Computed values

IrSnSe (P2<sub>1</sub>/c, #14) | DFT (r2SCAN) | average volume per atom: 20.4 Å^3/atom
spinel FeRh<sub>2</sub>S<sub>4</sub> | DFT (r2SCAN) | average volume per atom: 15.8 Å^3/atom
Ta<sub>2</sub>NiGe (P2<sub>1</sub>/m, #11) | DFT-PBEsol | average volume per atom: 15.1 Å^3/atom
BaSr<sub>3</sub>S<sub>4</sub> (P4/mmm, #123) | PET-MAD-S 1.6+D3(BJ) (machine-learned potential) | average volume per atom: 28.7 Å^3/atom
PdGaO<sub>2</sub> (R-3m, #166) | SevenNet-0 (machine-learned potential) | average volume per atom: 11.7 Å^3/atom
SrCO3 (Ama2) | r2SCAN+D4 | average volume per atom: 13.8 Å^3/atom [experimental value: SrCO3 (Pnma): volume = 12.84 Å³/atom (diffraction)]
MgRuNiGa (F-43m, #216) | DFT-PBEsol | average volume per atom: 13.1 Å^3/atom
Hg<sub>2</sub>SnGeP<sub>4</sub> (I-4, #82) | BEEF-vdW | average volume per atom: 25.2 Å^3/atom